When beryllium (P6_3/mmc) is calculated with PBEsol, the ρph(300 K) along c is 4.238 μΩ·cm and the λ is 0.166. As measured, it has a resistivity of 4.3 μΩ cm (hcp, along c, 293 K) and an electron–phonon coupling constant of 0.24 (crystalline state).

We ran PBEsol on CdGeO3 ilmenite (R-3) and found that its volume per atom is 11.4 Å3/atom. Experiment gives CdGeO3 (C2/c) a volume of 13.41 Å³/atom (diffraction).

When ScInAlN3 (P3m1) is calculated with PBEsol, the static k value is 34.1.

When HfTiCN (P3m1) is calculated with PBEsol, the Debye characteristic temperature from elastic data is 595.4 K.

We ran r²SCAN on ordered Nb0.5Ta0.5N (P-3m1) and found that its lowest zone-centre optic mode frequency (negative when imaginary) is 175.1 cm⁻¹, its phonon resistivity ρph perpendicular to c at T = 300 K is 20.12 μΩ·cm, its ρph(300 K) along c is 25.80 μΩ·cm, its λ is 0.382 and its electronic MFP λe (T = 300 K) is 8.849 nm.

When HfWNb2N4 (P-6m2) is calculated with PBEsol, the electronic density of states near the Fermi level (within about 0.2 eV) is 0.347 states/eV per atom, the isotropic shear modulus μ (Hill approximation) is 182.4 GPa, the VRH Young's modulus is 462.9 GPa, the single-crystal elastic constant C11 is 606.0 GPa, the single-crystal elastic constant C12 is 206.3 GPa and the single-crystal elastic constant C13 is 191.8 GPa.

When delta′-NbN (P63/mmc) (+2% biaxial strain in the (0001) plane, other dimensions held) is calculated with PBE, the calculated energy gap is 0.00 eV. Experimentally, unstrained NbN (Fm-3m) has a band gap of 0 eV (a metal, no gap).

We ran PET-OMAD-S (machine-learned potential) on TaWMo2 (Fm-3m) and found that its ΔEf is -0.12 eV per atom.

When iridium (uniaxial [001] strain of +1.2%) is calculated with r²SCAN, the electrical resistivity at 300 K is 4.9 μΩ·cm. When unstrained Ir (fcc, Fm-3m) is measured, the resistivity is 4.7 μΩ cm.

We ran PBEsol on layered hexagonal MgMoN2 (at 12 gigapascals) (remark: without LO-TO splitting) and found that its highest Γ-point phonon frequency is 820 cm⁻¹.

We ran PET-OMAD-S (machine-learned potential) on InGaAlSb3 (Imm2) and found that its isotropic shear modulus μ (Hill approximation) is 23.71 GPa, its VRH Young's modulus is 60.65 GPa, its ν (Hill average) is 0.279, its Vickers hardness HV from an empirical formula is 3.580 GPa, its longitudinal wave velocity of the polycrystalline aggregate is 3.855 km s⁻¹ and its isotropic aggregate VS is 2.134 km s⁻¹.

We ran GW (G0W0 from PBE) on rock-salt NaCl (Fm-3m) (+1.6% uniaxial strain along [110]) and found that its calculated lowest direct band-gap energy E_dir is 7.990 eV. When unstrained NaCl (Fm-3m) is measured, the band gap is 9.0 eV.